Computed values

crystal; symmetry; system; functional; remark; result; experiment
Ta-Ni-Pt compound TaNiPt; P2₁/m, No. 11; -; DFT-r2SCAN; -; formation energy -0.57 eV/atom; -
barium lead gold selenide (BaPbAu₂Se₄); I222, No. 23; -; r²SCAN+rVV10; -; bulk modulus 30 GPa; -
LiSeCN; Pnma; -; DFT-r2SCAN; -; net magnetic moment 0.00 μB/atom; -
Sc-Ni-Ga compound ScNiGa; Imm2, No. 44; no spin; DFT-PBE; -; volume 16.1 Å³/atom; -
MoO3; Cmcm; no spin; r²SCAN+rVV10; -; "density 4.23 g/cm³; cohesive energy 5.71 eV/atom"; "MoO3 (Pnma): density = 4.69 g/cm³ (298 K); MoO3 (rhombic, Pnma): cohesive energy = 5.5367 eV per atom (0 K)"
ZnInSnN3; Cc; -; HSE06 with spin-orbit coupling; -; calculated band gap 1.04 eV; -
scandium titanium sulfide (ScTi₃S₆); P1, No. 1; -; a learned potential, which relaxed it where DFT didn't; -; "volume, as a learned potential alone relaxes it 18.17 Å³ per atom; formation energy, as a learned potential alone relaxes it -1.685 eV per atom; energy above rivals, as a learned potential alone relaxes it 41 meV per atom"; -
hafnium titanium chromium germanide (HfTi₂Cr₃Ge₃); Amm2, No. 38; -; DFT-r2SCAN; -; calculated band gap 0.00 eV; -
NbSbTe2; P-3m1; -; r²SCAN+rVV10; the magnetic order is undecided; "largest atomic moment 0.40 μB; magnetisation 0.00 T; size of the spin polarisation at Fermi level 0.0 %; lead of parallel spins over the best other order -1 meV per magnetic atom"; -
copper palladium fluoride (CuPdF₆); C2, No. 5; -; DFT-HSE06; -; calculated least direct gap 2.60 eV; -
Co₂As₂O₇ (cobalt pyroarsenate); C2/m, No. 12; -; r²SCAN+U; -; volume 10.3 Å³/atom; Co2As2O7 (P-1): volume = 11.81 Å³/atom (295 K, diffraction)
barium cobalt oxide (Ba₄CoO₅); P4/nmm, No. 129; -; DFT-r2SCAN; -; "density 6.08 g/cm³; energy above competing phases 55 meV/atom; cohesive energy 5.15 eV/atom"; -